First-principles data

DFT (PBEsol) predicts that NaCl-type ScAs has a lattice constant a of 5.410 Å, a density of 5.029 g/cm³ and a mean distance to the nearest neighbour of 2.705 Å. Experiment gives it a = 5.487 Å (NaCl type).

DFT (PBEsol) gives CaMg₂N₂ (space group P3̄m1) (-0.8% biaxial strain parallel to (0001)) a lattice constant a of 3.498 Å, a lattice constant c of 6.072 Å, a density of 3.012 g/cm³, a mean distance to the nearest neighbour of 2.195 Å, a shortest distance from Ca to its first shell of neighbours of 2.577 Å and a longest distance from Ca to its first shell of neighbours of 2.577 Å. In experiments on unstrained CaMg2N2 (P-3m1), a = 3.54, c = 6.091 Å.

DFT (PBEsol) predicts that TiRu2Al (space group P4/mmm) has a lattice constant a of 4.237 Å, a lattice constant c of 3.037 Å, a density of 8.438 g/cm³ and a mean distance to the nearest neighbour of 2.606 Å.

DFT (PBEsol) gives Li₂PdO₂ (space group Immm) (-0.75% uniaxial deformation along [010]) a lattice constant a of 2.999 Å, a lattice constant b of 3.737 Å, a lattice constant c of 9.124 Å, a density of 4.947 g/cm³, a mean distance to the nearest neighbour of 1.940 Å and a shortest distance from O to its first shell of neighbours of 1.916 Å. Experimentally, Li2PdO2 (Immm) has a = 2.975, b = 3.74, c = 9.354 Å (diffraction, on the paper's own axes). Experimentally, unstrained Li2PdO2 (Li2CuO2 type, Immm) has a density of 4.85 g/cm³ (single crystal, X-ray density, single-crystal X-ray diffraction).

DFT (PBEsol) predicts that ZnTe (space group F4̄3m) has a lattice constant a of 6.064 Å, a density of 5.747 g/cm³ and a mean distance to the nearest neighbour of 2.626 Å. In the lab, ZnTe (F-43m) shows a = 6.104 Å (300 K) and a density of 5.639 g/cm³ (zincblende).

DFT (PBEsol) gives rock-salt LaSe a lattice constant a of 6.018 Å, a density of 6.639 g/cm³, a mean distance to the nearest neighbour of 3.009 Å and a mean distance from Se to its 6 nearest neighbours of 3.009 Å. Measurements on it find a = 6.066 Å (NaCl type).

DFT (r2SCAN) gives NaNCO (space group R3m) (+2.4% biaxial strain parallel to (0001)) a lattice constant a of 3.646 Å, a lattice constant c of 14.90 Å, a density of 1.888 g/cm³, a mean distance to the nearest neighbour of 1.511 Å, a shortest distance from N to its first shell of neighbours of 1.187 Å and a longest distance from N to its first shell of neighbours of 1.187 Å. Experiment gives unstrained NaNCO (F5_1 type, R3m) a density of 1.937 g/cm³. Experiment gives unstrained NaNCO (R3m) a = 3.576, c = 15.1 Å.

DFT (PBEsol) predicts that GaAl₃N₄ (space group I4̄2m) has a lattice constant a of 4.407 Å, a lattice constant c of 8.811 Å, a density of 4.012 g/cm³, a mean distance to the nearest neighbour of 1.900 Å, a shortest distance from N to its first shell of neighbours of 1.891 Å and a longest distance from N to its first shell of neighbours of 1.953 Å.

DFT (PBEsol) predicts that zinc-blende CdTe has a lattice constant a of 6.492 Å, a density of 5.825 g/cm³, a mean distance to the nearest neighbour of 2.811 Å, a shortest distance from Te to its first shell of neighbours of 2.811 Å and a longest distance from Te to its first shell of neighbours of 2.811 Å. In experiments on it, a = 6.477 Å and the density is 5.849 g/cm³.

DFT (r2SCAN) predicts that hcp La (space group P63/mmc) (at 4 GPa) has a lattice constant a of 3.611 Å, a lattice constant c of 5.794 Å, a density of 7.051 g/cm³, a mean distance to the nearest neighbour of 3.569 Å, a shortest distance from La to its first shell of neighbours of 3.569 Å and a longest distance from La to its first shell of neighbours of 3.611 Å. As measured, La (phase not stated) at ambient pressure has a density of 6.15 g/cm³ (293 K, one allotrope, not named).

DFT (PBEsol) gives perovskite KMgF₃ a lattice constant a of 3.984 Å, a density of 3.160 g/cm³, a mean distance to the nearest neighbour of 2.157 Å and a mean distance from Mg to its 6 nearest neighbours of 1.992 Å. In experiments on it, a = 3.978 Å and the density is 3.151 g/cm³ (perovskite, single crystal, 298 K, bulk density).

DFT (PBEsol) predicts that cubic antiperovskite Ca₃NSb has a lattice constant a of 4.810 Å, a density of 3.819 g/cm³ and a mean distance to the nearest neighbour of 2.604 Å. In the lab, it shows a = 4.854 Å (cubic antiperovskite).

DFT (PBEsol) gives rutile SnO₂ (space group P4₂/mnm) (at 12 GPa) a lattice constant a of 4.667 Å, a lattice constant c of 3.189 Å, a density of 7.205 g/cm³, a mean distance to the nearest neighbour of 2.018 Å, a shortest distance from O to its first shell of neighbours of 2.018 Å and a longest distance from O to its first shell of neighbours of 2.046 Å. When SnO2 (rutile, P42/mnm) at ambient pressure is measured, a = 4.74, c = 3.19 Å and the density is 6.85 g/cm³.

DFT (PBEsol) gives sphalerite-type CdSe a lattice constant a of 6.090 Å, a density of 5.628 g/cm³, a mean distance to the nearest neighbour of 2.637 Å, a shortest distance from Se to its first shell of neighbours of 2.637 Å and a longest distance from Se to its first shell of neighbours of 2.637 Å. Measurements on it find a = 6.05 Å (β (cubic)) and a density of 5.674 g/cm³ (sphalerite).

DFT (PBEsol) gives HgTe (space group F4̄3m) a lattice constant a of 6.518 Å, a density of 7.873 g/cm³, a mean distance to the nearest neighbour of 2.822 Å and a mean distance from Hg to its 4 nearest neighbours of 2.822 Å. In experiments on it, a = 6.461 Å (zinc-blende) and the density is 8.12 g/cm³ (zincblende, calculated from unit cell).

DFT (r2SCAN) predicts that ZrSiC₂ (space group R3m) (at 5 GPa) has a lattice constant a of 3.273 Å, a lattice constant c of 16.78 Å, a density of 4.586 g/cm³, a mean distance to the nearest neighbour of 1.956 Å, a shortest distance from Si to its first shell of neighbours of 1.875 Å and a longest distance from Si to its first shell of neighbours of 1.971 Å.

DFT (PBEsol) predicts that stishovite (SiO2) (space group P42/mnm) (at 2.5 GPa) has a lattice constant a of 4.180 Å, a lattice constant c of 2.679 Å, a density of 4.264 g/cm³, a mean distance to the nearest neighbour of 1.765 Å, a shortest distance from Si to its first shell of neighbours of 1.765 Å and a longest distance from Si to its first shell of neighbours of 1.806 Å. Experimentally, SiO2 (stishovite, P42/mnm) at ambient pressure has a = 4.18 Å (296 K, X-ray diffraction) and a density of 4.3 g/cm³.

DFT (PBEsol) gives Ba (space group Im3̄m) (remark: doubtful) a lattice constant a of 4.881 Å and a mean distance to the nearest neighbour of 4.227 Å. In experiments on it, a = 5.01 Å (bcc, 298 K).

DFT (PBEsol) predicts that YB₂C₂ (space group P4/mbm) has a lattice constant a of 5.330 Å, a lattice constant c of 3.509 Å, a density of 4.482 g/cm³ and a mean distance to the nearest neighbour of 1.746 Å. As measured, it has a = 5.351, c = 3.561 Å (powder X-ray diffraction).

DFT (PBEsol) predicts that In₄P₃Sb (space group P4̄3m) has a lattice constant a of 6.041 Å, a density of 5.077 g/cm³ and a mean distance to the nearest neighbour of 2.597 Å.

DFT (r2SCAN) gives B₂NP (space group P4̄m2) a lattice constant a of 2.902 Å, a lattice constant c of 4.136 Å, a density of 3.175 g/cm³, a mean distance to the nearest neighbour of 1.738 Å, a shortest distance from P to its first shell of neighbours of 1.886 Å and a longest distance from P to its first shell of neighbours of 1.886 Å.

DFT (r2SCAN) predicts that NiSi₃P₄ (space group I4̄2m) (-1% biaxial strain parallel to (001)) has a lattice constant a of 5.112 Å, a lattice constant c of 10.45 Å, a density of 3.246 g/cm³, a mean distance to the nearest neighbour of 2.187 Å, a shortest distance from Ni to its first shell of neighbours of 2.143 Å and a longest distance from Ni to its first shell of neighbours of 2.143 Å. In the lab, unstrained NiSi3P4 (tetragonal famatinite type, I-42m) shows a = 5.155, c = 10.345 Å (300 K, powder XRD).

PBE+D3(BJ) predicts that ZrNCl (space group R3̄m) (at 3 GPa) has a lattice constant a of 3.576 Å, a lattice constant c of 26.49 Å, a density of 4.776 g/cm³, a mean distance to the nearest neighbour of 2.319 Å, a shortest distance from Cl to its first shell of neighbours of 2.727 Å and a longest distance from Cl to its first shell of neighbours of 3.043 Å. Experimentally, ZrNCl (R-3m) at ambient pressure has a = 3.605, c = 27.672 Å (single crystal, single-crystal X-ray diffraction).

DFT (PBEsol) gives YRu2Si2 (space group Fmmm) a lattice constant a of 5.849 Å, a lattice constant b of 5.847 Å, a lattice constant c of 9.506 Å, a density of 7.094 g/cm³, a mean distance to the nearest neighbour of 2.515 Å and a mean distance from Y to its 18 nearest neighbours of 3.202 Å.

DFT (PBEsol) predicts that delta′-NbN (space group P63/mmc) (-2.4% biaxial strain in the (0001) plane) has a lattice constant a of 2.887 Å, a lattice constant c of 5.582 Å, a density of 8.810 g/cm³, a mean distance to the nearest neighbour of 2.174 Å, a shortest distance from N to its first shell of neighbours of 2.174 Å and a longest distance from N to its first shell of neighbours of 2.174 Å. In the lab, unstrained NbN (B1 (NaCl), Fm-3m) shows a density of 8.43 g/cm³. In the lab, unstrained NbN (δ', anti-NiAs type, P63/mmc) shows a = 2.968, c = 5.535 Å (nominal formula, NbNx).

DFT (PBEsol) gives CaNi₂Si₂ (space group I4/mmm) a lattice constant a of 3.949 Å, a lattice constant c of 9.572 Å, a density of 4.752 g/cm³ and a mean distance to the nearest neighbour of 2.438 Å. When it is measured, a = 3.987, c = 9.672 Å (diffraction).

DFT (PBEsol) predicts that rock-salt KF has a lattice constant a of 5.309 Å, a density of 2.578 g/cm³, a mean distance to the nearest neighbour of 2.655 Å, a shortest distance from K to its first shell of neighbours of 2.655 Å and a longest distance from K to its first shell of neighbours of 2.655 Å. Experimentally, it has a = 5.33 Å and a density of 2.48 g/cm³ (carobbiite).

DFT (PBEsol) predicts that α-Ti (+0.8% biaxial strain parallel to (0001)) has a lattice constant a of 2.926 Å, a lattice constant c of 4.554 Å, a density of 4.710 g/cm³, a mean distance to the nearest neighbour of 2.835 Å, a shortest distance from Ti to its first shell of neighbours of 2.835 Å and a longest distance from Ti to its first shell of neighbours of 2.926 Å. Experiment gives unstrained Ti (cph, P63/mmc) a = 2.95, c = 4.68 Å. Experiment gives unstrained Ti (hexagonal, P63/mmc) a density of 4.54 g/cm³.

DFT (r2SCAN) predicts that AlBN₂ (space group P4̄m2) has a lattice constant a of 2.797 Å, a lattice constant c of 8.200 Å, a density of 3.406 g/cm³, a mean distance to the nearest neighbour of 1.713 Å, a shortest distance from Al to its first shell of neighbours of 1.829 Å and a longest distance from Al to its first shell of neighbours of 1.836 Å.

DFT (PBEsol) predicts that fcc Ag has a lattice constant a of 4.054 Å, a density of 10.75 g/cm³, a mean distance to the nearest neighbour of 2.867 Å and a mean distance from Ag to its 12 nearest neighbours of 2.867 Å. Experimentally, it has a = 4.08 Å (photographic X-ray diffraction) and a density of 10.5 g/cm³ (pure).

DFT (PBEsol) predicts that rock-salt SrSe has a lattice constant a of 6.195 Å, a density of 4.653 g/cm³, a mean distance to the nearest neighbour of 3.098 Å, a shortest distance from Se to its first shell of neighbours of 3.098 Å and a longest distance from Se to its first shell of neighbours of 3.098 Å. Experiment gives it a = 6.232 Å (NaCl type) and a density of 4.53 g/cm³ (rock-salt, calculated density).

DFT (PBEsol) gives c-BAs (+1.2% uniaxial deformation along [111]) a lattice constant a of 4.793 Å, a density of 5.173 g/cm³, a mean distance to the nearest neighbour of 2.071 Å, a shortest distance from B to its first shell of neighbours of 2.071 Å, a longest distance from B to its first shell of neighbours of 2.087 Å and a mean transverse strain of -0.125 %. Measurements on unstrained BAs (zincblende, F-43m) find a = 4.77 Å and a density of 5.22 g/cm³ (300 K).